Gd3InO6 [R-3, #148]
functional: PBEsol
static k value: 13.5

MgInRhO4 [P4122]
functional: r²SCAN
square root of the per-axis mean-square displacement (MSD) of Mg at 0 K: 0.049 Å
square root of the per-axis mean-square displacement (MSD) of In at 0 K: 0.033 Å
square root of the per-axis mean-square displacement (MSD) of Rh at 0 K: 0.029 Å
square root of the per-axis mean-square displacement (MSD) of O at 0 K: 0.052 Å

B2 TiCo
functional: r²SCAN
dν/dP of the highest-wavenumber mode: 2.6 cm-1/GPa
−∂ln ν/∂ln V for the topmost phonon mode: 1.72
minimum mode Grüneisen parameter γ_min (ω ≥ 50 cm-1): 1.72
volumetric elastic modulus: 161 GPa
experimental value: bulk modulus 154 GPa

ZnC4N6 [Pnma, #62]
functional: r2SCAN and r2SCAN+rVV10
remark: has imaginary modes
static k value: 4.2

Bi2SiO5 [Cmc21, #36], holes
functional: HSE06 + spin-orbit coupling
max. power factor/τ (T = 300 K): 8.1 ×10¹⁰ W/(m K² s)
max. power factor/τ (T = 600 K): 19 ×10¹⁰ W/(m K² s)
max. power factor/τ (T = 900 K): 26 ×10¹⁰ W/(m K² s)

Mn4GeSe8 [F-43m, #216]
functional: r²SCAN
remark: without LO-TO splitting
maximum zone-center phonon frequency (no LO-TO splitting): 252 cm-1

CdBeS2 [Pna21, #33], at T = 600 K
functional: r²SCAN
cubic anharmonicity of the forces at classical thermal amplitudes as a percentage of the harmonic term: 27
percentage share of four-phonon interactions in the scattering of heat-conducting phonons: 15
off-diagonal contribution to lattice thermal conductivity in percent: 7

BaTm2NiO5 [Immm, #71], at T = 300 K
functional: r2SCAN+U
frequency at which the normalised accumulated lattice thermal conductivity reaches 50%: 65 cm-1
frequency at which the normalised accumulated lattice thermal conductivity reaches 90%: 273 cm-1

K3BaCu7S6 [C2/m], at 300 K
functional: r²SCAN
cubic anharmonicity of the forces at classical thermal amplitudes as a percentage of the harmonic term: 26
percentage share of four-phonon interactions in the scattering of heat-conducting phonons: 11
off-diagonal contribution to lattice thermal conductivity in percent: 18

Ba4InNbO8 [Cmmm, #65], at T = 300 K
functional: r²SCAN
wavenumber below which modes carry 50% of the heat in a polycrystal with 100 nm grains: 62 cm-1
wavenumber below which modes carry 90% of the heat in a polycrystal with 100 nm grains: 272 cm-1

beta-Li3TaO4, electrons
functional: HSE06 + spin-orbit coupling
Seebeck coefficient (1e+18 cm⁻³ doping, 900 K): -801 μV K⁻¹
Seebeck coefficient (1e+19 cm⁻³ doping, 900 K): -602 μV K⁻¹
Seebeck coefficient (1e+20 cm⁻³ doping, 900 K): -405 μV K⁻¹
Seebeck coefficient (1e+21 cm⁻³ doping, 900 K): -213 μV K⁻¹

AgBi3S5 [C2/m]
functional: r²SCAN
vibrational free energy at 50 K: 24 meV per atom
vibrational free energy at 100 K: 18 meV per atom
vibrational free energy at 200 K: -9 meV per atom
vibrational free energy at 298 K: -46 meV per atom
vibrational free energy at 600 K: -204 meV per atom
vibrational free energy at 1000 K: -472 meV per atom